First-principles data

When MnIrPtAu in No. 47 is calculated with HSE06, the formation energy is -0.19 eV/atom.
We ran PET-OMAD-S (machine-learned potential) on YPd5Ga in No. 123 (remark: without LO-TO splitting) and found that its highest zone-center phonon is 237 cm-1.
We ran PBEsol on TiCuZn in No. 194 and found that its density of states within about 0.2 eV of the Fermi level is 0.653 states/eV per atom, its Drude plasma energy (mean over directions) is 3.887 eV, its Drude plasma energy (in the basal plane) is 3.370 eV, its Drude plasma energy (along c) is 4.756 eV, its resistivity times mean free path, ρλ (mean over directions) is 12.34 10⁻¹⁶ Ω m² and its resistivity times mean free path, ρλ (in the basal plane) is 15.38 10⁻¹⁶ Ω m².
When Ga2AlAs2Sb5 in R3m is calculated with MACE-MPA-0 (machine-learned potential) (remark: without LO-TO splitting), the highest zone-center phonon is 263 cm-1.
We ran vdW-DF-cx on Sr2AuCu in Fm-3m and found that its density of states within about 0.2 eV of the Fermi level is 0.725 states/eV per atom, its mean Fermi velocity is 5.883 10⁵ m/s, its shear modulus (Hill average) is 22.73 GPa, its Young's modulus (Hill average) is 58.10 GPa, its elastic constant C11 is 69.16 GPa and its elastic constant C12 is 30.85 GPa.
When LaCuAl3 in No. 42 is calculated with r2SCAN, the density of states within about 0.4 eV of the Fermi level is 0.283 states/eV per atom and the highest zone-centre vibration of the computed cell is 331.6 cm⁻¹.
We ran r2SCAN on BeZn4SeTe4 in R3m (remark: doubtful) and found that its mean lattice thermal conductivity at 300 K is 11.01 W/(m K), its lattice thermal conductivity along the c axis at 300 K is 8.804 W/(m K) and its mean lattice thermal conductivity at 300 K with a single isotope of each element is 11.45 W/(m K).
When B2 ruthenium monosilicide is calculated with PBEsol, the density of states within about 0.2 eV of the Fermi level is 0.112 states/eV per atom.
When Pb4CGe3 in No. 115 is calculated with r2SCAN (remark: without LO-TO splitting), the highest zone-center phonon is 382 cm-1.
We ran PBEsol+D3(BJ) on Li5PO in P4/mmm (remark: doubtful: it includes the strain energy of another functional's geometry) and found that its formation energy is -1.14 eV/atom.
When HfRu2Si in No. 225 is calculated with PBEsol, the bulk modulus is 251 GPa.
When rocksalt lead monotelluride in No. 225 (+1.2% [111] uniaxial strain) is calculated with SG4, the energy relative to the unstrained cell is 0.558 meV/atom and the uniaxial stress, positive in tension is 0.465 GPa.
When ordered NbSe0.75S1.25 in No. 8 is calculated with rVV10, the density of states within about 0.4 eV of the Fermi level is 0.565 states/eV per atom, the shear modulus (Hill average) is 28.18 GPa, the Young's modulus (Hill average) is 69.64 GPa, the highest zone-centre vibration of the computed cell is 353.9 cm⁻¹, the energy of mixing from NbSe2 and NbS2 in the P-3m1 structure is -0.134 meV/atom and the Poisson's ratio (Hill average) is 0.236.
We ran N12-SX on KBaAs in No. 216 and found that its calculated band gap is 1.62 eV.
When Ni7Cu in No. 225 is calculated with EAM (force field) (remark: without LO-TO splitting), the highest zone-center phonon is 320 cm-1.
When In4AlN2Sb3 in No. 160 is calculated with r2SCAN (remark: without LO-TO splitting), the highest zone-center phonon is 685 cm-1.
We ran HSE06+D3 on SiBiTe3 in No. 162 and found that its calculated band gap is 1.31 eV. As measured, SiBiTe3 (R-3) has a band gap of 0.25 eV (infrared absorption edge).
When ordered InP0.2As0.4Sb0.4 in No. 160 is calculated with PBEsol, the bulk modulus is 51 GPa.
When ordered Mg0.4Cd0.6S0.6Se0.4 in No. 160 is calculated with PBEsol (remark: doubtful), the static dielectric constant is 9.0.
We ran HSE06 on Pt2In in No. 2 and found that its volume is 16.7 Å³/atom.
We ran r2SCAN on Na3MoO3F3 in No. 146 (biaxially strained by -3% in the (0001) plane) and found that its static dielectric constant is 5.6.
We ran PET-MAD-S 1.6 (machine-learned potential) on KInO2 in No. 164 and found that its shear modulus (Hill average) is 44.88 GPa, its Young's modulus (Hill average) is 116.3 GPa, its elastic constant C11 is 192.4 GPa, its elastic constant C12 is 70.99 GPa, its elastic constant C13 is 29.48 GPa and its elastic constant C33 is 208.5 GPa.
When ordered InSBr0.5I0.5 in No. 25 is calculated with r2SCAN+D3(BJ) (remark: doubtful), the hole mass (harmonic mean over directions) is 0.609 m_e.
We ran PBEsol on ordered Hg0.5Zn0.5O in No. 122 and found that its calculated band gap is 0.00 eV.
We ran r2SCAN on YTaN2O in No. 26 and found that its electron effective mass is 0.66 m_e.
We ran MACE-MPA-0 (machine-learned potential) on NaBaLaWO6 in F-43m and found that its volume is 16.1 Å³/atom.
When zincblende cadmium(II) selenide in No. 216 (biaxially strained by -3% in the (110) plane) is calculated with PBEsol, the energy relative to the unstrained cell is 11.90 meV/atom and the mean in-plane stress, positive in tension is -2.227 GPa.
When Pb3Ge5 in Pmm2 is calculated with BEEF-vdW, the density of states within about 0.4 eV of the Fermi level is 0.250 states/eV per atom.
We ran DD-PBE0 on RbLiTeO4 in No. 82 and found that its calculated smallest direct gap is 7.290 eV.
We ran HSE06 on ZrTiSi in No. 139 (biaxially strained by -1.2% in the (001) plane) (remark: without LO-TO splitting) and found that its highest zone-center phonon is 356 cm-1.
We ran PBEsol+DMFT on MnNi2AuN in No. 123 and found that its calculated band gap is 0.00 eV.
We ran HSE06 on RbLiHfF6 in P312 and found that its calculated smallest direct gap is 9.482 eV.